Calculated properties

crystal & space group & system & method & volume per atom [Å^3/atom] & lab value \\
\hline
HfRhPdCu & Pmmm & - & r2SCAN & 14.9 & - \\
Cu2HgSiS4 & Pc & - & vdW-DF-cx & 19.4 & - \\
Zr2N & I41/amd & +4.5% equibiaxial strain in (001) & r2SCAN & 17.3 & - \\
Ga2AlP2As & Cm & -0.8% uniaxial strain along [100] & PET-OMAD-S (machine-learned potential) & 21.0 & - \\
In4Ga2P3Bi3 & Pmm2 & - & PBEsol & 29.1 & - \\
LiAl3 & Cmmm & - & PBEsol+D3(BJ) & 15.4 & - \\
rock-salt TiN & Fm-3m & - & PBEsol & 9.3 & volume 9.49 Å³/atom (diffraction) \\
CsScGeBr6 & P312 & - & PBEsol & 37.9 & - \\
CaMgPt2O6 & R3 & - & vdW-DF3-opt1 & 11.3 & - \\
reidite (ZrSiO4) & - & - & rigid-ion Morse (force field) & 9.9 & volume 9.81 Å³/atom (diffraction) \\
CuBC4N4 & P-43m & - & PBEsol & 15.5 & - \\
ordered Al0.5In0.5P0.25As0.75 & C2/m & +1.2% equibiaxial strain in (001) & PBEsol & 20.0 & - \\
Al3Sc2Au2Zn & P-4m2 & - & r2SCAN & 17.2 & - \\
ordered Sc0.75Al0.25N & I4/mmm & under 2.5 GPa pressure & r2SCAN & 10.7 & - \\
Fe & Fm-3m & under 5 GPa pressure & PET-OMAD-S (machine-learned potential) & 9.7 & Fe (Fm-3m) at ambient pressure: volume 11.58 Å³/atom (diffraction) \\
C54 TiGe2 & Fddd & - & r2SCAN+SOC & 15.8 & volume 15.97 Å³/atom (diffraction) \\